1. ordered CdSe0.5Te0.5 (R3m): B3PW91 computed Eg 1.12 eV
2. Co3TlN (Pm-3m), spins ferromagnetic: r2SCAN meta-GGA computed Eg 0.00 eV
3. Al4TeSe2S (R3m): PBE+D3(BJ) computed Eg 0.70 eV
4. BiSbSeTe2, sheet, -3% biaxial strain in its plane: PBE0@PBE (remark: doubtful: the step to a band edge, which was taken from another method's bands, may not hold here) computed Eg 1.79 eV
5. ScSbSe2Te (R3m): PBE+D3(BJ) computed Eg 0.99 eV
6. MgSiO3 (C2/m), +3% biaxial strain in the (001) plane: DFT (PBE) computed Eg 4.11 eV; vs measured: unstrained MgSiO3 (enstatite, Pbca): band gap 8.8 eV (300 K, normal-incidence specular reflectance)
7. CoO (P6_3/mmc): DFT (PBE) computed Eg 0.00 eV
8. ZrSSe, nanosheet, on the lattice of SnSSe: HSE03 computed Eg 1.39 eV
9. Ga3AlBi4 (R3m), on the lattice of Ga3AlSb4: DFT (PBE) computed Eg 0.00 eV
10. ZrS2 (P21/c), -0.8% biaxial strain in the (010) plane: PBE0@PBE computed Eg 2.12 eV; vs measured: unstrained ZrS2 (1T, P-3m1): band gap 1.68 eV
11. SnSiS2Se2, nanosheet, +6% biaxial strain in its plane: HSE06@PBE computed Eg 1.08 eV
12. CrFePtNi (Pmm2): r2SCAN meta-GGA computed Eg 0.00 eV
13. ordered Ga0.375Al0.625As (P3m1), P3m1 order with 12% unlike pairs: HSE06@PBE computed Eg 1.63 eV
14. PbSiP2 (P3m1), at 2 GPa: DFT-LDA computed Eg 0.00 eV
15. Li3AgO3 (P4_2/mnm): LDA+U computed Eg 1.18 eV
16. Ba3Ti2SnO9 (Cmm2), +2.4% uniaxial strain along [010]: HSE06 hybrid DFT computed Eg 3.87 eV
17. V2SeS (P-6m2): r2SCAN+D3(BJ)-ATM computed Eg 0.00 eV
18. Co2NiCu2 (Immm): WC computed Eg 0.00 eV
19. Te2MoO9 (Cmmm): DFT (PBE) (remark: doubtful: the gap is so narrow that the bands may be crossed or inverted) computed Eg 0.09 eV
20. ordered InSe0.25S0.75 (P3m1): r2SCAN+D3(BJ) computed Eg 1.16 eV
21. Pb2ZrTiO6 (P4mm), +2.4% biaxial strain in the (001) plane: HSE06 hybrid DFT computed Eg 3.00 eV
22. Bi2In2SeTe5, sheet: PBE0@PBE computed Eg 1.78 eV
23. Al2Zr2O7 (C2/m), at 8 GPa: DFT (PBEsol) computed Eg 3.41 eV
24. BaTiO3 (Amm2), +1% biaxial strain in the (010) plane: GW (G₀W₀@PBE) computed Eg 3.76 eV; vs measured: BaTiO3 (P4mm): band gap 3.3 eV (n-type)
25. ordered ZrS0.5Se1.5 (P3m1): GLLB-SC computed Eg 0.83 eV
26. GaBNP (P3m1): r2SCAN+rVV10 computed Eg 0.00 eV
27. BaSrNb2O6 (P4/mmm), +3% biaxial strain in the (100) plane: AM05 computed Eg 0.00 eV
28. In2GaAlS6 (P-6m2), at 3 GPa: HSE06@PBE computed Eg 1.28 eV
29. H4NF (P6_3mc), +1% biaxial strain in the (0001) plane: HSE06@PBE computed Eg 8.13 eV
30. A-type Y2O3 (P-3m1): PBE0 computed Eg 6.49 eV; vs measured: Y2O3 (bixbyite, Ia-3): band gap 5.5 eV
31. WSb2 (C2/m), on the lattice of NbSb2: r2SCAN meta-GGA computed Eg 0.00 eV
32. LiCuCl2 (R-3m), at 9 GPa: r2SCAN meta-GGA computed Eg 3.19 eV